Compound; Symmetry; System; Method; Remark; Result; expt.
Fe2YGeSi; I4mm, tetragonal; -; r2SCAN meta-GGA; doubtful: it relaxed to a cell whose proportions differ from the given one's by over 8%; frequency of the lowest Γ-point optical mode (negative values denote imaginary frequencies) 129.9 cm-1; -
SnZnP2; P-4m2, tetragonal; -; DFT (PBEsol); -; "frequency of the lowest Γ-point optical mode (negative values denote imaginary frequencies) 79.45 cm-1; isotropic average of the lattice thermal conductivity tensor at 300 K 47.32 W/(m K); κL perpendicular to c at 300 K 48.93 W/(m K); κph ∥ c at 300 K 44.09 W/(m K); average lattice thermal conductivity of the isotopically pure crystal at 300 K 56.51 W/(m K)"; SnZnP2 (I-42d): thermal conductivity = 4.2 W/(m K) (polycrystal, 300 K, flash thermal diffusivity)
PtTaZr; P4/nmm, tetragonal; -; PET-OMat-S (machine-learned potential); -; frequency of the lowest Γ-point optical mode (negative values denote imaginary frequencies) 59.47 cm-1; -
CdMg5O6; P2/m, monoclinic; -; DFT (PBEsol); -; "frequency of the lowest Γ-point optical mode (negative values denote imaginary frequencies) 131.9 cm-1; isotropic average of the lattice thermal conductivity tensor at 300 K 9.109 W/(m K); average lattice thermal conductivity of the isotopically pure crystal at 300 K 9.394 W/(m K)"; -
GaAuLaSr; F-43m, cubic; on the lattice of CaLaAuGa; PET-OMat-S (machine-learned potential); -; frequency of the lowest Γ-point optical mode (negative values denote imaginary frequencies) 68.40 cm-1; -
ordered Cd0.5Hg0.5Se; P-4m2, tetragonal; at 8 GPa; Stillinger-Weber (force field); -; frequency of the lowest Γ-point optical mode (negative values denote imaginary frequencies) 49.32 cm-1; -
Ga2GeTe; I-42d; +3% biaxial strain in the (001) plane, other dimensions held; DFT (PBEsol); -; frequency of the lowest Γ-point optical mode (negative values denote imaginary frequencies) 58.49 cm-1; -
Zn3Cd4S6Se; R3m, rhombohedral; at 4 GPa; MACE-MPA-0 (machine-learned potential); -; frequency of the lowest Γ-point optical mode (negative values denote imaginary frequencies) 19.55 cm-1; -
ZnPb2HgTe4; C2/m, monoclinic; on the lattice of HgSn2ZnTe4; r2SCAN meta-GGA; -; frequency of the lowest Γ-point optical mode (negative values denote imaginary frequencies) 27.67 cm-1; -
As2SSe2; R-3m, rhombohedral; -1.5% biaxial strain in the (0001) plane; CHGNet 0.3.0+D3(BJ) (machine-learned potential); -; frequency of the lowest Γ-point optical mode (negative values denote imaginary frequencies) -82.91 cm-1; -
Ba2NiSbO6; Fm-3m; -; DFT (PBEsol); -; frequency of the lowest Γ-point optical mode (negative values denote imaginary frequencies) 130.1 cm-1; -
Cs2K2ZnAs2; R-3m; on the lattice of Cs2K2ZnSb2; DFT (PBEsol); -; frequency of the lowest Γ-point optical mode (negative values denote imaginary frequencies) 32.95 cm-1; -
TiGe; Immm; -; r2SCAN meta-GGA; -; frequency of the lowest Γ-point optical mode (negative values denote imaginary frequencies) -27.31 cm-1; -
In2ScLuN4; R-3m, rhombohedral; -; PET-OMat-S+D3(BJ) (machine-learned potential); -; "frequency of the lowest Γ-point optical mode (negative values denote imaginary frequencies) 76.98 cm-1; isotropic average of the lattice thermal conductivity tensor at 300 K 9.057 W/(m K); κL perpendicular to c at 300 K 10.32 W/(m K); κph ∥ c at 300 K 6.521 W/(m K); average lattice thermal conductivity of the isotopically pure crystal at 300 K 9.068 W/(m K)"; -
AuTi3; P4/mmm, tetragonal; -; r2SCAN meta-GGA; -; frequency of the lowest Γ-point optical mode (negative values denote imaginary frequencies) 102.2 cm-1; -
Sn2Cu2Sr; C2/m, monoclinic; +2% uniaxial strain along [001], other dimensions held; PET-MAD-S 1.6 (machine-learned potential); -; frequency of the lowest Γ-point optical mode (negative values denote imaginary frequencies) 74.86 cm-1; -